## In₃Ni₂ [P-3m1], (0001) plane strained biaxially by -2%
DFT (PBE) results
cell length a: 4.343 Å
c-axis lattice parameter: 5.438 Å
crystallographic density Dx: 8.633 g/cc
mean nearest-neighbour distance: 2.654 Å
shortest Ni–X distance (X in the first shell): 2.625 Å
longest Ni bond length in the first coordination shell: 2.950 Å
lab value: unstrained In3Ni2 (P-3m1): a = 4.39 Å (experimental value quoted from a crystallographic compilation)

## AlSc₂YN₄ [I-4m2]
DFT (PBEsol) results
cell length a: 4.544 Å
c-axis lattice parameter: 8.903 Å
crystallographic density Dx: 4.731 g/cc
mean nearest-neighbour distance: 2.175 Å

## D019 YAl3 [P63/mmc], -3.6% biaxial strain in the (0001) plane
DFT (PBEsol) results
cell length a: 6.006 Å
c-axis lattice parameter: 4.718 Å
crystallographic density Dx: 3.827 g/cc
mean nearest-neighbour distance: 2.811 Å
shortest Al–X distance (X in the first shell): 2.746 Å
longest Al bond length in the first coordination shell: 3.261 Å
lab value: unstrained YAl3 (Ni3Sn type, P63/mmc): a = 6.276, c = 4.582 Å (single crystal, X-ray diffraction); unstrained YAl3 (phase not stated): density = 3.613 g/cm³ (X-ray density)

## Sn₂CGe [P6₃mc]
DFT (PBEsol) results
cell length a: 3.898 Å
c-axis lattice parameter: 13.25 Å
crystallographic density Dx: 6.136 g/cc
mean nearest-neighbour distance: 2.315 Å
shortest C–X distance (X in the first shell): 2.196 Å
longest C bond length in the first coordination shell: 2.331 Å

## CaKCO₃F [P-6m2], (0001) plane strained biaxially by -2.4%
DFT (PBEsol) results
cell length a: 4.955 Å
c-axis lattice parameter: 4.498 Å
crystallographic density Dx: 2.746 g/cc
mean nearest-neighbour distance: 1.771 Å
shortest O–X distance (X in the first shell): 1.290 Å
longest O bond length in the first coordination shell: 1.290 Å
lab value: unstrained CaKCO3F (P-6m2): a = 5.097, c = 4.455 Å

## Nb₃BaO₆ [R3m], uniaxial strain ∥ [0001]: -1%
DFT (PBEsol) results
cell length a: 12.16 Å
c-axis lattice parameter: 2.825 Å
crystallographic density Dx: 7.048 g/cc
mean nearest-neighbour distance: 2.117 Å
shortest Nb–X distance (X in the first shell): 2.060 Å
longest Nb bond length in the first coordination shell: 2.172 Å
lab value: unstrained Nb3BaO6 (R3m): a = 11.433, c = 3.495 Å (diffraction)

## ordered Hf₀.₅Zr₀.₂₅Ti₀.₂₅O₂ [C222]
DFT (PBEsol) results
cell length a: 5.557 Å
b-axis lattice constant: 10.35 Å
c-axis lattice parameter: 5.566 Å
crystallographic density Dx: 6.477 g/cc
mean nearest-neighbour distance: 2.003 Å

## ZrNb2CN2 [I4/mmm], +1.5% biaxial strain in the (110) plane
DFT (PBEsol) results
cell length a: 3.186 Å
c-axis lattice parameter: 13.52 Å
crystallographic density Dx: 7.676 g/cc
mean nearest-neighbour distance: 2.202 Å
shortest N–X distance (X in the first shell): 2.233 Å
longest N bond length in the first coordination shell: 2.304 Å

## AgIn [C2/m], -2.4% biaxial strain in the (001) plane
r2SCAN meta-GGA results
cell length a: 4.987 Å
b-axis lattice constant: 3.479 Å
c-axis lattice parameter: 4.971 Å
crystallographic density Dx: 9.092 g/cc
mean nearest-neighbour distance: 2.877 Å
shortest Ag–X distance (X in the first shell): 2.877 Å

## Ti₆CN₅ [P2/m], uniaxial strain ∥ [010]: +1.5%
r2SCAN meta-GGA results
cell length a: 5.197 Å
b-axis lattice constant: 3.054 Å
c-axis lattice parameter: 7.339 Å
crystallographic density Dx: 5.263 g/cc
mean nearest-neighbour distance: 2.114 Å
shortest N–X distance (X in the first shell): 2.111 Å

## Ni₂Th [P6/mmm]
r2SCAN meta-GGA results
cell length a: 4.075 Å
c-axis lattice parameter: 3.778 Å
crystallographic density Dx: 10.68 g/cc
mean nearest-neighbour distance: 2.574 Å
lab value: a = 3.967, c = 3.845 Å (diffraction)

## MoTaAs₂I₂ [Cm], uniaxial strain ∥ [010]: -2%
PBE+D3(BJ) results
cell length a: 12.92 Å
b-axis lattice constant: 3.419 Å
c-axis lattice parameter: 6.077 Å
crystallographic density Dx: 8.533 g/cc
mean nearest-neighbour distance: 2.620 Å
shortest Mo–X distance (X in the first shell): 2.541 Å

## Co₁₃Ho₄B₄ [Cmmm]
DFT (PBE) results
cell length a: 11.94 Å
b-axis lattice constant: 12.22 Å
c-axis lattice parameter: 3.830 Å

## AuCu3Sn4 [C2]
r2SCAN meta-GGA results
cell length a: 11.10 Å
b-axis lattice constant: 7.294 Å
c-axis lattice parameter: 8.409 Å
crystallographic density Dx: 9.082 g/cc
mean nearest-neighbour distance: 2.604 Å
lattice angle β of the conventional cell: 112.2 °

## Ti₂ZrSr₃O₉ [P4/mmm]
DFT (PBE) results
cell length a: 4.036 Å
c-axis lattice parameter: 12.01 Å
crystallographic density Dx: 5.040 g/cc
mean nearest-neighbour distance: 2.142 Å
shortest O–X distance (X in the first shell): 1.927 Å
longest O bond length in the first coordination shell: 2.127 Å

## Al₂Ga₃N₂As₃ [R3m], uniaxial strain ∥ [0001]: -0.75%
DFT (PBE) results
cell length a: 3.716 Å
c-axis lattice parameter: 45.88 Å
crystallographic density Dx: 4.686 g/cc
mean nearest-neighbour distance: 2.190 Å
shortest Al–X distance (X in the first shell): 2.192 Å
longest Al bond length in the first coordination shell: 2.441 Å

## Tb3NiGe2 [Pnma]
DFT (PBE) results
cell length a: 11.44 Å
b-axis lattice constant: 4.177 Å
c-axis lattice parameter: 11.36 Å

## Zr₂PbBaO₆ [Pmm2], (100) plane strained biaxially by +3%
DFT (PBEsol) results
cell length a: 4.082 Å
b-axis lattice constant: 8.560 Å
c-axis lattice parameter: 4.322 Å
crystallographic density Dx: 6.850 g/cc
mean nearest-neighbour distance: 2.172 Å
shortest O–X distance (X in the first shell): 1.984 Å

## SnSi3C4 [P3m1], +2.25% biaxial strain in the (0001) plane
DFT (PBE) results
cell length a: 3.289 Å
c-axis lattice parameter: 10.56 Å
crystallographic density Dx: 4.213 g/cc
mean nearest-neighbour distance: 1.928 Å
shortest Si–X distance (X in the first shell): 1.866 Å
longest Si bond length in the first coordination shell: 1.993 Å

## Ga2PAs [P3m1], +2.4% biaxial strain in the (0001) plane
DFT (PBEsol) results
cell length a: 4.003 Å
c-axis lattice parameter: 6.391 Å
crystallographic density Dx: 4.594 g/cc
mean nearest-neighbour distance: 2.405 Å
shortest Ga–X distance (X in the first shell): 2.370 Å
longest Ga bond length in the first coordination shell: 2.461 Å

## Se [P3₁21], (0001) plane strained biaxially by -3%
PBE+D3(BJ) results
cell length a: 3.944 Å
c-axis lattice parameter: 5.220 Å
crystallographic density Dx: 5.595 g/cc
mean nearest-neighbour distance: 2.457 Å
shortest Se–X distance (X in the first shell): 2.457 Å
longest Se bond length in the first coordination shell: 2.457 Å
lab value: unstrained Se (metallic, P3121): density = 4.79 g/cm³ (298 K); unstrained Se (trigonal chain structure, P3121): a = 4.368, c = 4.958 Å (x-ray diffraction)

## Zr2NbO6 [Immm]
DFT (PBEsol) results
cell length a: 3.562 Å
b-axis lattice constant: 5.008 Å
c-axis lattice parameter: 10.69 Å
crystallographic density Dx: 6.468 g/cc
mean nearest-neighbour distance: 2.161 Å

## ordered Cd₀.₅Zn₀.₅O [R3m]
DFT (PBEsol) results
cell length a: 3.366 Å
c-axis lattice parameter: 17.02 Å
crystallographic density Dx: 6.258 g/cc
mean nearest-neighbour distance: 2.018 Å
shortest O–X distance (X in the first shell): 1.937 Å
longest O bond length in the first coordination shell: 2.192 Å

## chalcopyrite CuInS2 [I-42d]
DFT (PBE) results
cell length a: 5.580 Å
c-axis lattice parameter: 11.24 Å
crystallographic density Dx: 4.603 g/cc
mean nearest-neighbour distance: 2.380 Å
shortest Cu–X distance (X in the first shell): 2.335 Å
longest Cu bond length in the first coordination shell: 2.335 Å
lab value: a = 5.52, c = 11.06 Å (chalcopyrite), density = 4.75 g/cm³ (chalcopyrite)